Simulation summary

crystal; space group; measured; theory; remark; formation energy [eV/atom]
Na2AgTlCl6; R3; -; r2SCAN+SOC; -; -1.3
Al₅PBi₂Sb₂; #44; -; LDA; -; -0.2
BeCd₂Te₃; #36; -; optB86b-vdW; doubtful: it includes the strain energy of another functional's geometry; -0.4
ordered WZr₀.₅Ti₀.₅N₂; #156; -; HSE06; doubtful: it includes the strain energy of another functional's geometry; -0.8
CdTl₄Sb₄Se; #160; -; HSE06; -; -0.1
SrAg2GaIn; Imm2; -; HSE06; -; -0.3
KRb₂InCl₆; #148; -; r2SCAN; -; -2.0
CaPb₃Ga₄O₁₀; #1; -; SevenNet-0 (machine-learned potential); -; -1.7
Sc₃GaAl₂N₆; #156; -; PBEsol; -; -1.4
SiCO4; C2221; -; LDA; -; -2.2
ScMn₂Si₂; #139; -; PBEsol; -; -0.6
Li6TePo2; Immm; -; r2SCAN+D3(BJ)-ATM; doubtful: it includes the strain energy of another functional's geometry; -1.1
Hf2Ta3VC6; P3m1; -; PET-OMAD-S (machine-learned potential); -; -0.8
Sn₂PtS₆; #162; -; r2SCAN; doubtful: it includes the strain energy of another functional's geometry; -0.5
Sc₃As₂S; #71; -; RPA@r2SCAN; -; -1.7
Al₄P₃Bi; #160; -; r2SCAN+SOC; -; -0.5
Na₄CdN₂; #166; -; rMS-RPBEl; doubtful: it includes the strain energy of another functional's geometry; 0.3
CuAl; Amm2; CuAl (C2/m): formation enthalpy = -0.212 eV/atom (298 K); SevenNet-l3i5 (machine-learned potential); -; 0.0
ordered Y₃Zn₂Al₀.₅Ga₀.₅; #12; -; HSE06; -; -0.5
ScZrZn; #129; -; HSE06; -; -0.2
Cu₂ZnSnS₃Se; #1; -; PET-MAD-S 1.6 (machine-learned potential); -; -0.6
germanium(IV) selenide; #152; GeSe2 (P21/c): formation enthalpy = -102 kJ/mol (by combustion calorimetry in fluorine); PBEsol; -; -0.1
CdZn4SSe4; I-4m2; -; PBEsol; -; -0.7
Mg2In; P-62m; -; vdW-DF2; -; 0.0
Ta2Nb2W4B3C; Cm; -; r2SCAN; -; -0.3
NbV2C2; R-3m; -; LDA; -; -0.5
InZrPd₂; #123; -; PBEsol; -; -0.6
PdPt5Fe2; I4/mmm; -; BLYP; "not the ground state; doubtful: it includes the strain energy of another functional's geometry"; -0.1
NbIr₄; #87; -; r2SCAN; -; -0.4
MgGeSe₂; #164; -; PET-OMAD-S (machine-learned potential); -; -0.7
TiOs₂Sn; #225; -; LDA; -; -0.3
Ca₂Rh; #139; -; TM; -; -0.2